When unstrained VTe2 (CdI2 type, P-3m1) is measured, a = 3.689, c = 6.405 Å. rev-vdW-DF2 predicts that 1T-vanadium ditelluride (P-3m1) (ε_biax = +1.5% in the (0001) plane) has a cell parameter a of 3.671 Å, a c-axis lattice parameter of 6.436 Å, a D_calc of 6.768 g cm⁻³, an average nearest-neighbor distance ⟨d_NN⟩ of 2.703 Å, a shortest Te–X distance (X in the first shell) of 2.703 Å and a maximum distance from Te to its first-shell neighbors of 2.703 Å.
r2SCAN predicts that tetragonal Ba₂Pt₄GeSb₃ (P-4m2) (ε_biax = +2.4% in the (110) plane) has a cell parameter a of 4.705 Å, a c-axis lattice parameter of 10.82 Å, a D_calc of 10.36 g cm⁻³, an average nearest-neighbor distance ⟨d_NN⟩ of 2.853 Å, a shortest Pt–X distance (X in the first shell) of 2.656 Å and a maximum distance from Pt to its first-shell neighbors of 2.814 Å.
r2SCAN predicts that tetragonal ordered W₁.₅Mo₁.₅Ni (P4mm) has a cell parameter a of 3.861 Å, a c-axis lattice parameter of 7.739 Å, a D_calc of 13.77 g cm⁻³ and an average nearest-neighbor distance ⟨d_NN⟩ of 2.719 Å.
r2SCAN predicts that rhombohedral Al₆MoO₁₂ (R-3) has a cell parameter a of 8.590 Å, a c-axis lattice parameter of 8.039 Å, a D_calc of 4.362 g cm⁻³ and an average nearest-neighbor distance ⟨d_NN⟩ of 1.863 Å.
When Cu2SnTe3 (Imm2) is measured, a = 4.274, b = 12.833 Å (powder XRD, on the paper's own axes). When Cu2SnTe3 (tetragonal) at ambient pressure is measured, the density is 6.21 g/cm³. r2SCAN gives orthorhombic Cu₂SnTe₃ (Imm2) (at 2 gigapascals) a cell parameter a of 4.310 Å, a unit-cell parameter b of 12.84 Å, a c-axis lattice parameter of 6.007 Å, a D_calc of 6.282 g cm⁻³ and an average nearest-neighbor distance ⟨d_NN⟩ of 2.578 Å.
r2SCAN gives triclinic CdBiAsO₅ (P-1) (ε_biax = -1.5% in the (001) plane) a cell parameter a of 5.411 Å, a unit-cell parameter b of 6.887 Å, a c-axis lattice parameter of 7.071 Å, a D_calc of 6.921 g cm⁻³, an average nearest-neighbor distance ⟨d_NN⟩ of 1.874 Å and a shortest O–X distance (X in the first shell) of 1.692 Å.
As measured, BiSI (Pnma) has a = 8.513, b = 4.176, c = 10.262 Å (powder X-ray diffraction, on the paper's own axes) and a density of 6.87 g/cm³ (298 K, X-ray). r²SCAN+D3(BJ) gives demicheleite-(I) (BiSI) (Pnma) a cell parameter a of 8.601 Å, a unit-cell parameter b of 4.173 Å, a c-axis lattice parameter of 10.39 Å, a D_calc of 6.551 g cm⁻³ and an average nearest-neighbor distance ⟨d_NN⟩ of 2.799 Å.
r2SCAN predicts that Hf3ZrPd4Ge4 (Cm) (-0.5% uniaxial strain along [100]) has a cell parameter a of 15.13 Å, a unit-cell parameter b of 4.282 Å, a c-axis lattice parameter of 7.398 Å, a D_calc of 10.63 g cm⁻³, an average nearest-neighbor distance ⟨d_NN⟩ of 2.611 Å and a shortest Hf–X distance (X in the first shell) of 2.719 Å.